Calculated properties

## Rb₂SnAs₂ in Ibam, Ga replacing Sn, 10% Ga doping
B1WC results
remark: doubtful: the cells may be in different spin or electronic states, so their differences needn't come from the stated change
calculated largest energy gap near the Fermi level: 1.102 eV

## W₂RuAl₅ in P4/mmm, Hg replacing Al (next to 8 Al and 4 W), sublattice concentration 1/20
r2SCAN results
electronic density of states near the Fermi level (within about 0.4 eV): 0.546 states/eV per atom

## Ca2ZnNAs in P21/m, (010) surface, 5.7 Å film
PBEsol results
electron affinity χ: 2.93 eV

## InAl₃As₂Sb₂ in P-4m2
evGW0@r2SCAN results
calculated largest energy gap near the Fermi level: 1.531 eV
calculated gap between the highest occupied and lowest unoccupied levels: 1.531 eV

## In₄GaNAs₄ in I-4, neutral In on the As site, vs. pure elements, 30 atoms/cell
PBEsol results
defect formation enthalpy ΔH_f: 2.15 eV

## wurtzite InP in P63mc, As substituting for P, 1 in 18
HSE06 results
calculated largest energy gap near the Fermi level: 1.361 eV
calculated gap between the highest occupied and lowest unoccupied levels: 1.361 eV
observed: InP (P63mc): band gap 1.42 eV (nanostructure, 300 K, photoluminescence)

## BaAl₂S₂Se₂ in Cccm
WC results
calculated largest energy gap near the Fermi level: 3.280 eV
calculated gap between the highest occupied and lowest unoccupied levels: 3.280 eV

## NaLaTiO₄ in P4/nmm, (100)-oriented surface, slab thickness = 3.7 Å
HSE12s results
calculated lowest direct bandgap: 5.430 eV

## VMo2 in I4/mmm, (001) surface, 9.2 Å film
HSE06 results
calculated electronic band gap: 0.00 eV

## ordered ZnS₀.₇₅Se₀.₂₅ in Cm
HSE06 results
median optical transition energy E_med: 7.263 eV

## InSnSb in P3m1, (11-20)-oriented surface, slab thickness = 4.3 Å
HISS+SOC results
IP: 4.50 eV

## Sc₃Pd₂Zn in P4/mmm, (110)-oriented surface, slab thickness = 9.3 Å
HSEsol results
electronic density of states near the Fermi level (within about 0.2 eV): 0.575 states/eV per atom

## H₄MnAs₃NS₆ in R3, O replacing N, sublattice concentration 1/4
LDA results
total magnetic moment per cell: 19 Bohr magnetons
maximum spin magnetic moment on a single atom: 4.558 Bohr magnetons

## Ba₂AgCu in R3m
r2SCAN results
mean atomic volume: 39.0 A^3/atom

## ordered Sc₀.₁₂₅In₀.₈₇₅N in C2/m, C replacing N (site 1 of 4), sublattice concentration 1/16
r2SCAN+rVV10 results
calculated largest energy gap near the Fermi level: 0.428 eV
calculated gap between the highest occupied and lowest unoccupied levels: 0.000 eV

## Cs3KS2 in P-4m2, neutral Cs vacancy (site 1 of 3), 24-atom cell
r2SCAN results
calculated largest energy gap near the Fermi level: 2.295 eV
calculated gap between the highest occupied and lowest unoccupied levels: 0.000 eV